Simulation summary

Task: estimate the DFT-r2SCAN result for tetragonal ClMoNa3O4 (P4/nmm).
Answer: unit-cell edge length a 7.472 Å and c-axis length 5.320 Å
Measurements on it find a = 7.494, c = 5.341 Å (296 K, diffraction).